According to PW91, MoTiSr2S6 (space group No. 87) has an average DOS within approximately ±0.2 eV of the Fermi level of 0.443 states/eV per atom, a spin polarisation near the Fermi level of 30.14 % and a highest spin magnetic moment among all atomic sites of 0.827 μ_B.

According to HSE06@PBE, ordered Ge0.25Si0.75O2 (space group No. 5) (biaxial ε∥ = -0.5%, (001) plane) has a calculated band-gap energy of 6.59 eV.

At the MACE-MPA-0 (machine-learned potential) level, marcasite-type ruthenium diarsenide (space group No. 58) (biaxial ε∥ = +2.4%, (001) plane) shows an E_strain of 23.11 meV per atom and a mean biaxial stress (tension positive) of 8.435 GPa.

At the DFT (PBE) level, ordered Zr0.25Ti0.75O2 (space group No. 115) (P = 12 GPa) shows a lattice parameter a of 3.816 Å, a unit-cell parameter c of 9.598 Å, a crystallographic density Dx of 4.311 g/cc, a mean nearest-neighbour (NN) spacing of 1.945 Å, a shortest bond length from Ti to its first coordination sphere of 1.932 Å and a longest Ti–X distance (X = first-shell neighbor) of 1.967 Å.

At the r2SCAN meta-GGA level, ordered GeS0.5Te0.5 (space group No. 8) (biaxial ε∥ = +1%, (001) plane) shows a harmonic average of the effective mass of holes over crystal directions of 0.313 m₀, an E_strain of 0.656 meV per atom and a mean biaxial stress (tension positive) of 0.490 GPa.

According to EAM (force field), Al10WTi (space group No. 149) has a bulk modulus K of 68 GPa.

According to GW (G₀W₀@PBE), AlCl3 (aluminium chloride) (space group No. 12) has a calculated band-gap energy of 7.86 eV.

At the SCAN level, PtLa2O4 (space group No. 139) shows an atomic volume of 14.9 A^3/atom.

At the DFT (PBE) level, ZnPb2S2Te (space group No. 107) shows a crystallographic density Dx of 6.397 g/cc, a mean nearest-neighbour (NN) spacing of 2.741 Å, a lattice parameter a of 4.075 Å, a unit-cell parameter c of 20.99 Å and a Zn-site bond distance averaged over the first neighbor shell of 2.287 Å.

According to DFT (PBE), ZrGe3O8 (space group No. 21) (biaxial ε∥ = -3%, (100) plane) has a harmonic average of the effective mass of holes over crystal directions of 2.587 m₀, an E_strain of 14.79 meV per atom and a mean biaxial stress (tension positive) of -6.578 GPa.

At the PET-OMat-S (machine-learned potential) level, TaZrSi4 (space group No. 22) shows a lowest q = 0 optical phonon frequency ν_opt (minus sign if imaginary) of 147.7 1/cm.

At the HSE06@PBE level, ordered Cd0.25Zn0.75O (space group No. 156) (uniaxially strained by +3% along [0001]) shows a calculated band-gap energy of 1.64 eV. Experiment gives Cd0.25Zn0.75O (alloy, P63mc) a band gap of 2.46 eV (film, near-band-edge luminescence).